DFT results

TiO2 (space group Imma), Er at the Ti position (ErTi), biaxial ε∥ = +3% on (100), doping level 1/10
functional: DFT (r2SCAN)
calculated width of the largest electronic gap close to EF: 1.204 eV
calculated HOMO-LUMO gap: 0.598 eV
experiment: undoped TiO2 (anatase, I41/amd): band gap = 3.2 eV

Sn3Ge5 (space group Cm)
functional: SCAN
calculated bandgap: 0.00 eV